DFT results

Experiment gives MnSe (F-43m) a band gap of 3.4 eV (film). According to GGA-PBE, NiAs-type MnSe (uniaxial strain ∥ [1-100]: +1%) (remark: doubtful: the gap is so narrow that the bands may be crossed or inverted) has a calculated direct band gap of 0.528 eV.
At the PET-OMAD-S+D3(BJ) (machine-learned potential) level, InGa3Se3S (P3m1) shows a formation enthalpy of -0.52 eV/atom.
At the GGA-PBEsol level, WSeTe (P-6m2) (remark: doubtful: it includes the strain energy of another functional's geometry) shows a formation enthalpy of -0.23 eV/atom.
At the HSEsol level, Ti3SiO8 (C2/m) shows a calculated electronic band gap of 2.93 eV.